Simulation summary

Th2COCl2 (space group P-4m2)
functional: r²SCAN
net magnetization: 0.00 μB per atom

potassium plumbate (K2PbO3) (space group Cmc21)
functional: r²SCAN+rVV10
V/N: 18.1 A^3/atom
measured: K2PbO3 (P63/mcm): volume = 15.87 Å³/atom (diffraction)

Li5Ga4 (space group P-3m1)
functional: r²SCAN
V/N: 14.8 A^3/atom

HgPtSeS (space group Cm)
functional: r²SCAN
electron band mass: 0.40 m_e